crystal, symmetry, system, method, result, observed
tetragonal CaPdCuP₂, "I4̄m2, no. 119", -, LDA, V/N 15.3 Å³ per atom, -
tetragonal BeCdSi₂Bi₄, "I4̄, no. 82", -, HSE06, computed energy gap 0.00 eV, -
cubic NaLi₂As, "Fm3̄m, no. 225", -, PET-OMat-S (machine-learned potential), V/N 16.6 Å³ per atom, -
SrAl2Te4, Cccm, -, AM05, computed energy gap 1.58 eV, -
tetragonal SrPt₂ZnGa, "I4̄m2, no. 119", -, r2SCAN+SOC, V/N 19.8 Å³ per atom, -
orthorhombic Sc₄Bi₃Te, "Cmmm, no. 65", -, PBEsol, V/N 25.8 Å³ per atom, -
zinc-blende cadmium selenide, "F4̄3m, no. 216", +2% biaxial strain in the (110) plane, HSE06, V/N 29.7 Å³ per atom, unstrained CdSe (P63mc): volume = 28.05 Å³/atom (diffraction)
monoclinic GaAl₃P₃Sb, "Cm, no. 8", -1% uniaxial strain along [010], PBEsol, computed energy gap 0.20 eV, -
monoclinic Li₂ZnIn₂Se₄S, "Cm, no. 8", -, r2SCAN, computed energy gap 1.94 eV, -
Sc5Co4Ni, P4/mmm, -, vdW-DF-cx, net magnetic moment μ 0.08 μB per atom, -
rock-salt niobium monocarbide, "Fm3̄m, no. 225", -, PBEsol, "near-Fermi-level density of states (DOS, window half-width ≈ 0.4 eV) 0.358 states/eV per atom", -
ZnAl4Sb4S, R3m, -, HSE06, V/N 27.7 Å³ per atom, -